At the r2SCAN level, potassium chloroaurate (#14) shows an average volume per atom of 28.3 Å3/atom. Experimentally, KAuCl4 (P21/c) has a volume of 27.61 Å³/atom (diffraction).
At the LAK level, ordered Hf0.5Zr0.5SnO4 (#89) (remark: doubtful: it includes the strain energy of another functional's geometry) shows an enthalpy of formation of -2.85 eV atom⁻¹.
At the PET-OMat-S (machine-learned potential) level, Ni3N2 (#167) (remark: without LO-TO splitting) shows an ω_max(Γ) of 506 cm⁻¹.
According to r2SCAN, CoNi5Cu4 (P4/mmm) has a net spin moment of 0.38 μ_B/atom.
According to HSE06, Hg3Zn3Se4Te2 (#8) has an enthalpy of formation of -0.50 eV atom⁻¹.
At the r2SCAN level, InAl2 (#164) ((0001) biaxial strain, ε∥ = -3%, ε⊥ = 0) shows a ⟨dNN⟩ of 2.838 Å, a d_min(In–first shell) of 2.919 Å and a largest In–ligand distance in the first coordination shell of 3.103 Å.
According to r2SCAN+rVV10+SOC, Ag7Zr6F31 (#148) (+1% axial strain in the [11-20] direction) has a conduction-band effective mass of 0.72 m0.
At the PBEsol+DMFT level, PtCo2GeSi2 (#38) shows a long-time d-shell moment in the paramagnet (maximum over sites) of 0.140 μB, a max. instantaneous d moment of 1.355 μB and an effective mass enhancement of 1.255.
At the r2SCAN level, MnFe4Co2Pd (#139) shows a D(E) averaged from about 0.2 eV below to about 0.2 eV above EF of 0.635 states/eV per atom, a spin polarization ratio near the Fermi energy of -54.15 %, a Voigt–Reuss–Hill shear modulus of 75.74 GPa, a Young's modulus (Voigt–Reuss–Hill average) of 196.8 GPa, a C11 of 230.9 GPa and a C12 of 129.8 GPa.
According to GW (G₀W₀@HSE06), BaPb2Te3 (#164) (ε_biax = -0.5% in the (0001) plane) has a calculated band-gap energy of 1.99 eV.
According to evGW0@r2SCAN, SnC2N2Se2 (#2) has a calculated direct band gap of 3.705 eV.
According to PET-MAD-S 1.6 (machine-learned potential), InSb (Pmna) (-1.5% uniaxial strain along [001]) has an average volume per atom of 27.7 Å3/atom. Measurements on unstrained InSb (F-43m) find a volume of 34.12 Å³/atom (diffraction).
According to rev-vdW-DF2, 1T-TaS2 (P-3m1) (-2.25% uniaxial strain along [11-20], other dimensions held) has a D(E) averaged from about 0.2 eV below to about 0.2 eV above EF of 0.459 states/eV per atom, an average Fermi velocity of 5.662 10⁵ m/s, an E_strain of 5.653 meV per atom and a uniaxial stress (tension positive) of -4.261 GPa.
According to PBEsol, CsH3Zn2S2O10 (C2/m) has an enthalpy of formation of -1.53 eV atom⁻¹.
At the PBEsol level, aluminium orthophosphate (#63) (remark: doubtful: two programs disagree under PBEsol) shows an enthalpy of formation of -2.60 eV atom⁻¹. In the lab, AlPO4 (phase not stated) shows a formation enthalpy of -1733.8 kJ/mol (single crystal, 298 K).
According to HSE06, Bi2SbS4 (#74) (+1% axial strain in the [100] direction) has a calculated band-gap energy of 0.00 eV.